ordered Sc0.5Ga0.5N (P3m1) | r²SCAN | enthalpy of formation -1.2 eV/atom
tripotassium arsenide (K3As) (P63/mmc) | LDA (remark: doubtful: it includes the strain energy of another functional's geometry) | enthalpy of formation -0.4 eV/atom [experimental value: formation enthalpy = -190 kJ/mol (298 K, thermochemical tables)]
CsNbO3 (P4mm) | MACE-MPA-0 (machine-learned potential) | volume per atom 19 Å^3/atom [experimental value: CsNbO3 (P21/c): volume = 18.67 Å³/atom (diffraction)]
indium monobismuthide (InBi) (R-3m) | PW91 | electronic density of states near the Fermi level (within about 0.2 eV) 0.610 states/eV per atom | average band velocity magnitude at EF 10.65 10⁵ m/s